| Crystal | Space group | Case | Theory | Remark | Result | lab value |
|---|---|---|---|---|---|---|
| anatase-type ZrO2 | I41/amd | - | PET-OMAD-S+D3(BJ) (machine-learned potential) | - | average volume per atom 14 Å3/atom | ZrO2 (P21/c): volume = 11.74 Å³/atom (diffraction) |
| Mo₂Ta₂S₃Te₅ | P3m1 | - | vdW-DF2 | - | formation energy -0.4 eV/atom | - |
| C₄H₆N₆S₃ | C2/c | - | LDA | doubtful | electron effective mass 6.18 mₑ | - |
| C3F3BrN2S3 | P21/m | - | r²SCAN+D3(BJ)+SOC | - | electron effective mass 3.54 mₑ | - |
| LaLuK₂F₈ | P4/mmm | - | PBEsol+D3(BJ) | doubtful: it includes the strain energy of another functional's geometry | formation energy -4.0 eV/atom | - |
| C₆H₄Br₂O₂Se | Pc | at p = 1 GPa | r²SCAN+D3(BJ) | doubtful | directionally averaged hole effective mass (harmonic mean) 4.315 mₑ | - |
| HfSnSSe₃ | - | two-dimensional (2D) nanosheet | PBEsol | - | formation energy -0.8 eV/atom | - |
| TlSbP2S6 | P21 | - | r2SCAN | doubtful | directionally averaged hole effective mass (harmonic mean) 1.852 mₑ | - |
| SnS₂ | P2₁/c | (100) biaxial strain, ε = -3% | rev-vdW-DF2 | - | average volume per atom 26 Å3/atom | - |
| HfCo2Ga | P42/mmc | - | PBEsol | - | calculated density 11.46 g/cc; average nearest-neighbor distance 2.558 Å; a 5.954 Å; unit-cell edge length c 5.984 Å | - |
| Ba₅Ga₅Ge | P6̄m2 | - | PBEsol | - | electronic density of states near the Fermi level (within about 0.4 eV) 0.462 states/eV per atom | - |
| Ni₂Cu₂Sn₃ | Amm2 | - | vdW-DF2 | - | formation energy 0.1 eV/atom | - |
| Cr3C2 | Cmcm | +1.2% uniaxial strain along [010] | TPSS | - | electronic density of states near the Fermi level (within about 0.2 eV) 0.723 states/eV per atom | - |
| AgMnZnAsTe₄ | I4̄ | in the unit cell of AgLiMnAsTe₄ | AM05 | - | total magnetic moment per atom 0.6 μ_B/atom | - |
| SiGe | P4̄m2 | (100) biaxial strain, ε = +1% | r²SCAN-L | - | average volume per atom 22 Å3/atom | - |
| HfNi7 | P-6m2 | +1.2% shear strain between [1-100] and [0001] | r2SCAN | - | total magnetic moment per atom 0.3 μ_B/atom | - |
| TaWZr2S8 | P3m1 | - | rVV10 | without LO-TO splitting | highest phonon wavenumber at q = 0 (without LO–TO splitting) 390 cm⁻¹ | - |
| cubic inverse perovskite Ca₃SiO | - | - | HSEsol | - | calculated lowest direct bandgap 0.426 eV | Ca3SiO (Pnma): band gap = 0.87 eV (powder, diffuse reflectance) |
| Zr2Ru3Ni | R-3m | - | PBEsol | - | average volume per atom 15 Å3/atom | - |
| Np₂Te₅ | P4₂/nmc | - | PET-OMat-S (machine-learned potential) | - | average volume per atom 30 Å3/atom | - |
| Cu₂SO₃ | P2₁/c | (010) biaxial strain, ε = -1.6% | r2SCAN | - | calculated lowest direct bandgap 1.912 eV | - |
| RuIrNi3Al5 | P-1 | P-1 order with 67% unlike pairs | HSE06 | - | electronic density of states near the Fermi level (within about 0.4 eV) 0.365 states/eV per atom | - |
| MgSc₂O | R3̄m | - | BLYP | - | electronic density of states near the Fermi level (within about 0.2 eV) 0.704 states/eV per atom; Fermi-surface average of v_F 2.529 10⁵ m/s | - |
| WV₂C | Cmcm | - | rev-vdW-DF2 | - | electronic density of states near the Fermi level (within about 0.2 eV) 0.502 states/eV per atom | - |